Within r2SCAN, kagome FeSn is found to have a mass density of 7.91 g cm⁻³, an energy relative to the most stable decomposition products of 72 meV per atom, a crystal binding energy relative to isolated atoms of 3.87 eV per atom and a DOS at EF of 0.45 per eV per atom.
Within r2SCAN, ScHfN2 [R-3m] is found to have a r.m.s. velocity on the Fermi surface of 9.42 10⁵ m/s, an intraband plasma frequency for a-axis polarisation of 6.54 eV, an unscreened plasma frequency along b of 6.54 eV and an intraband plasma frequency for c-axis polarisation of 6.81 eV.
Within r2SCAN, NdFe4Co [P-6m2] (remark: 4f moments left out) is found to have a max. atomic moment of 2.83 μB, a spontaneous magnetization of 1.46 T, an absolute spin polarisation at the Fermi level of 53 % and an energy gain of the FM state over the most stable alternative spin configuration of 103 meV per magnetic atom.
Within r2SCAN, the Ca4Ni2RuC5 (001) surface [C2/m] is found to have an E_surf of 0.8 J m⁻².
Within r2SCAN, the (10-17) surface of CsK(ClO4)2 [R-3m] is found to have an E_surf of 0.2 J m⁻².
Within HSE06, Sn3S2Br2 [C2/m] is found to have a computed energy gap of 1.4 eV.
Within HSE06, Ca2BiO2(AsO4) [Cmc21] is found to have a mean atomic volume of 15 Å³ per atom. In the lab, it shows a volume of 14.75 Å³/atom (diffraction).
CaBi2Se4 [R-3m] (temperature: 900, carriers: electrons, doping: 19) was studied in r2SCAN, where its computed band gap including spin-orbit coupling equals 0.40 eV.
Within r2SCAN, Sc2Hf2N3 [C2/m] is found to have a heat of formation of -1.8 eV per atom.
The (10-12) surface of V2SnC MAX phase [P63/mmc] was studied in PBEsol, where its WF equals 3.8 eV.
Within HSE06, Dy2(SeO4)3 [Pbcn] (remark: 4f levels left out) is found to have a computed minimum direct energy gap of 6.37 eV and a computed band gap including spin-orbit coupling of 6.36 eV.
Within r2SCAN+rVV10, Hf3GaN [Cmcm] is found to have a heat of formation of -1.2 eV per atom.
Within PBEsol, Ti2V [I4/mmm] is found to have a computed energy gap of 0.0 eV.
Zr4AlC2 [Cmcm] was studied in r2SCAN, where its mean atomic volume equals 17 Å³ per atom.
Bi2SbTe3 [P-3m1] was studied in r2SCAN+rVV10, where its magnetic moment per atom equals 0.0 μB/atom.
TiTc2Sb [Fm-3m] was studied in r2SCAN+rVV10, for the best-conducting or the mean polarisation (remark: above a zero of ε1 at 0.79 eV that is too damped to count), where its lowest plasmon resonance energy (max-conductivity or avg. polarization) equals 21.19 eV.
Cd4BeSe5 [I-4] was studied in r2SCAN with independent particles and G0W0's gap, where its polarization-dependent absorption edge shift equals 0.02 eV, its high-frequency dielectric constant ε∞ in the independent-particle approximation equals 5.88 and its abs. coeff. (589 nm) equals 0.00 per μm.
Within r2SCAN, the La2Sc2O (01-11) surface [P-3m1] is found to have a WF of 2.9 eV.
12R-Ba4ZrRu3O12 (double counting: fixed, bands: r2scan, kelvin: 600) was studied in r2SCAN+DMFT at 600 K with a fixed double counting, paramagnetic, with an assumed rate for phonons, where its ρ (paramagnetic, DMFT, T = 600 K) equals 1066 μΩ-cm and its Seebeck coefficient S of the paramagnetic phase at T = 600 K from DMFT equals 14.1 μV K⁻¹.
Cu2NiO3 [Pmmn] was studied in Boltzmann equation in r2SCAN+U (remark: without scattering by spins), where its lattice thermal conductivity anisotropy κ_max/κ_min at 300 K (r2SCAN+U, BTE) equals 1.64, its minimum over directions of the lattice thermal conductivity κl at 300 K from Boltzmann transport using r2SCAN with a Hubbard U correction equals 14.59 W/m·K and its κl,avg (300 K, phonon BTE, r2SCAN+U) equals 19.45 W/m·K.
Within r2SCAN+U, Cu2Cd3(AsO4)4 [P1] is found to have a shear modulus G of 20 GPa and an elastic modulus of 51 GPa.
BaPdGe2 [Pmmn] was studied in r2SCAN, for the best-conducting or the mean polarisation (remark: above a zero of ε1 at 1.62 eV that is too damped to count), where its lowest plasmon resonance energy (max-conductivity or avg. polarization) equals 12.31 eV.
The (112) surface of Sm2Ir2Cu [Immm] was studied in r2SCAN, where its WF equals 3.4 eV.
Within r2SCAN+U, from the elastic constants, zircon-type TmVO4 is found to have a longitudinal elastic wave velocity of the polycrystalline aggregate of 6.14 km/s, a polycrystalline shear wave velocity vs of 3.10 km/s and an elastic Debye temperature of 431 K.